Calculated properties

1. Ge3TiO8 (C2/m): MACE-MPA-0+D3(BJ) (machine-learned potential) volume 9.8 Å³/atom
2. AgAlSSe (R3m), -3% biaxial strain in the (0001) plane: revPBE+D3(BJ) volume 22.0 Å³/atom
3. Zn₂SnSiO₆ (R3), +3% biaxial strain in the (11-20) plane: rigid-ion Morse (force field) volume 10.2 Å³/atom
4. PbAs2S4 (Pnma), at 2 GPa: PBE volume 21.8 Å³/atom; vs experimental value: PbAs2S4 (Pnma) at ambient pressure: volume = 23.16 Å³/atom (diffraction)
5. HgSTe₄ (Pmmn), at 6 GPa: r2SCAN volume 26.3 Å³/atom
6. zirconium niobium iridium silicide (ZrNb₂IrSi₄) (Pm): optB88-vdW volume 15.9 Å³/atom
7. Zn5S2Se2Te (I-4m2), +3% uniaxial strain along [001]: PBEsol volume 22.3 Å³/atom
8. intermetallic Mo₃Pt (Pm3̄m): SCAN volume 15.1 Å³/atom; vs experimental value: Mo3Pt (Pm-3n): volume = 15.50 Å³/atom (diffraction)